{"compound": "orthorhombic LuFeO3", "space_group": "Pnma", "measured": "volume 10.94 Å³/atom (diffraction)", "method": "HSE", "V/N [Å3/atom]": 11.0}
{"compound": "TaPbSe₂", "space_group": "Cmcm", "measured": "TaPbSe2 (P-6m2): volume 23.96 Å³/atom (diffraction)", "method": "MACE-MPA-0 (machine-learned potential)", "V/N [Å3/atom]": 25.0}
{"compound": "AgPd₃Zn₂Si₄", "space_group": "C2", "method": "PET-OMAD-S (machine-learned potential)", "V/N [Å3/atom]": 16.1}
{"compound": "Fe₄Ir₄Mn₄Al₃Ga", "space_group": "P-43m", "method": "LDA", "remark": "doubtful", "V/N [Å3/atom]": 11.9}
{"compound": "Cu₂InSn", "space_group": "Pmmn", "method": "r²SCAN", "V/N [Å3/atom]": 18.5}
{"compound": "SrCaCo₄Ga₄", "space_group": "F222", "method": "r²SCAN", "V/N [Å3/atom]": 17.6}
{"compound": "Sc2Nb2BiAs", "space_group": "Cmcm", "method": "r²SCAN", "V/N [Å3/atom]": 20.4}
{"compound": "SnNi₂Se₃", "space_group": "P-3m1", "method": "r²SCAN", "V/N [Å3/atom]": 19.1}
{"compound": "Ca₂MnRe₃O₁₆", "space_group": "Cm", "method": "r2SCAN+rVV10", "V/N [Å3/atom]": 15.2}
{"compound": "Nb₂Ta₂VAl", "space_group": "C2/m", "method": "r²SCAN", "V/N [Å3/atom]": 17.1}
{"compound": "Pt2Cu3Al2", "space_group": "R3m", "method": "EAM (force field)", "remark": "doubtful: it relaxed to a cell whose proportions differ from the given one's by over 8%", "V/N [Å3/atom]": 13.7}
{"compound": "CsK₂InF₄", "space_group": "Cm", "method": "HSE", "V/N [Å3/atom]": 23.7}
{"compound": "HfTiNi₂SiGe", "space_group": "Cm", "method": "r²SCAN", "V/N [Å3/atom]": 15.3}
{"compound": "SrTaIr", "space_group": "P4/nmm", "method": "PET-MAD-S 1.6 (machine-learned potential)", "V/N [Å3/atom]": 25.6}
{"compound": "LaZn3Si", "space_group": "Fmm2", "method": "GGA-PBEsol", "V/N [Å3/atom]": 18.2}
{"compound": "Ta₈Sn", "space_group": "I4/mmm", "method": "MACE-MPA-0 (machine-learned potential)", "V/N [Å3/atom]": 18.7}
{"compound": "LaPd₄Ge₂", "space_group": "P4₂/mnm", "method": "GGA-PBEsol", "V/N [Å3/atom]": 17.2}
{"compound": "LaPt₄CuGa₂", "space_group": "R-3m", "method": "GGA-PBEsol", "V/N [Å3/atom]": 17.1}
{"compound": "ordered TaW₀.₅Mo₀.₅", "space_group": "P4/mmm", "method": "PET-MAD-S 1.6 (machine-learned potential)", "V/N [Å3/atom]": 16.8}
{"compound": "ZnVO₃", "space_group": "P-1", "method": "r²SCAN", "V/N [Å3/atom]": 13.7}
{"compound": "Zn3CdHg6S4Te6", "space_group": "Pm", "method": "GGA-PBEsol", "V/N [Å3/atom]": 28.7}
{"compound": "Cs₂NH₅", "space_group": "Cm", "method": "B3PW91", "V/N [Å3/atom]": 21.8}
{"compound": "Sc₆As₂PSb₂Bi", "space_group": "C2/m", "method": "GGA-PBEsol", "V/N [Å3/atom]": 22.0}
{"compound": "VCo₄Al₅", "space_group": "P4/mmm", "method": "SevenNet-0 (machine-learned potential)", "V/N [Å3/atom]": 12.3}
{"compound": "TaPd₃", "space_group": "P6₃/mmc", "measured": "TaPd3 (I4/mmm): volume 15.01 Å³/atom (diffraction)", "method": "GGA-PBEsol", "V/N [Å3/atom]": 15.0}
{"compound": "NbMoS2Se2", "space_group": "C2/m", "method": "r2SCAN+D3(BJ)", "V/N [Å3/atom]": 20.0}
{"compound": "Ti₄WCo₃", "space_group": "P4/mmm", "method": "r²SCAN", "V/N [Å3/atom]": 13.7}
{"compound": "Pt₄Ag", "space_group": "I4/m", "method": "EAM (force field)", "V/N [Å3/atom]": 15.0}
{"compound": "Cs₈S₂TeSe", "space_group": "C2/m", "method": "GGA-PBEsol", "remark": "doubtful: it relaxed to a cell whose proportions differ from the given one's by over 8%", "V/N [Å3/atom]": 47.4}
{"compound": "Cu₂C₂N₂TeS", "space_group": "Pm", "method": "GGA-PBEsol", "V/N [Å3/atom]": 19.5}
{"compound": "Fe₂Pt₃Ni₄", "space_group": "C2/m", "method": "r²SCAN", "V/N [Å3/atom]": 12.6}
{"compound": "Cd4HgS3Se2", "space_group": "R3m", "method": "r²SCAN", "V/N [Å3/atom]": 26.9}